First-principles data

Compound, Space group, experiment, Functional, Volume [Å³/atom]
AlB2-type hafnium diboride, "P6/mmm, no. 191", volume 9.90 Å³/atom (diffraction), DFT-PBEsol, 10
BaSrSI2, "P1, no. 1", -, r2SCAN+D3(BJ), 40
NbAl4, "Cm, no. 8", -, DFT (r2SCAN), 17
LiRaFeF6, "P312, no. 149", -, DFT-PBEsol, 15
Cs2CuAuCl6, "I4/mmm, no. 139", -, MACE-MPA-0 (machine-learned potential), 31
Ga4BP4Sb, "R3m, no. 160", -, DFT-PBEsol, 20
SrLaCuS3, "Cmcm, no. 63", -, DFT (r2SCAN), 24
Ti4TaRu3Cu2, R3m, -, DFT (r2SCAN), 15